Sr3SiS [Pm-3m, cubic] / MS2 / volume: 34.7 Å³/atom
HfAl3C3Si [R3m] / MACE-MPA-0 (machine-learned potential) / volume: 12.4 Å³/atom
Hf2V3N5 [P-6m2, hexagonal] / DFT (PBEsol) / volume: 9.7 Å³/atom
NbS2 [R-3m, rhombohedral], -3% uniaxial strain along [11-20] / rev-vdW-DF2 / volume: 19.4 Å³/atom
B5P2AsSb2 [R3m, rhombohedral] / r2SCAN meta-GGA / volume: 14.6 Å³/atom
Ti2PtNiSi2 [R3m, rhombohedral] / PET-OMat-S (machine-learned potential) / volume: 15.8 Å³/atom
Pt3AgCu4 [Pmm2, orthorhombic], -3% uniaxial strain along [010] / r²SCAN+D3(BJ)-ATM / volume: 13.6 Å³/atom
Ag2MgCl2I2 [I4/mmm, tetragonal], at 1.5 GPa / DFT (PBEsol) / volume: 25.6 Å³/atom
La2Rh4PdAs3 [P-4m2, tetragonal] / r2SCAN meta-GGA / volume: 18.6 Å³/atom
InSe [C2/m], -1.5% biaxial strain in the (100) plane / rVV10 (remark: doubtful: it relaxed to a cell whose proportions differ from the given one's by over 8%) / volume: 27.3 Å³/atom
RuIrNi4Al2C [P4/mmm], +3.6% uniaxial strain along [110] / r2SCAN meta-GGA / volume: 11.7 Å³/atom
Sc6Co3AsP2 [C2], at 5 GPa / PET-MAD-S 1.6 (machine-learned potential) / volume: 16.0 Å³/atom
Ba4Zn2PNAs2 [Pm, monoclinic] / r2SCAN meta-GGA / volume: 28.9 Å³/atom
C5H5NS3 [P-1] / rVV10 / volume: 12.2 Å³/atom
TiPtS4 [P2/m, monoclinic], at 1.5 GPa / rev-vdW-DF2 / volume: 18.2 Å³/atom
Sc4P3S [Cmmm], -1.6% biaxial strain in the (100) plane / vdW-DF-C09 / volume: 17.6 Å³/atom
CdIn2SnAs3P [P1, triclinic] / PET-OMAD-S (machine-learned potential) / volume: 27.4 Å³/atom
BaAl2O4 [P6322] / DFT (PBEsol) / volume: 14.9 Å³/atom; vs experimental value: volume 14.82 Å³/atom (diffraction)
Ga8As3Sb5 [R3m] / MACE-MPA-0 (machine-learned potential) / volume: 27.6 Å³/atom
InLaS2 [R-3m, rhombohedral] / r2SCAN meta-GGA / volume: 27.6 Å³/atom
Cs2ScCl5 [P4/mmm] / PET-OMAD-S (machine-learned potential) / volume: 34.1 Å³/atom
L12 TiIr3 [Pm-3m, cubic], at 6 GPa / DFT (PBEsol) / volume: 13.8 Å³/atom; vs experimental value: TiIr3 (Pm-3m) at ambient pressure: volume 14.36 Å³/atom (diffraction)
Li3YSb2 [P-3m1, trigonal] / r2SCAN meta-GGA / volume: 21.3 Å³/atom
Hg4STe3 [R3m, rhombohedral] / PET-MAD-S 1.6 (machine-learned potential) / volume: 33.1 Å³/atom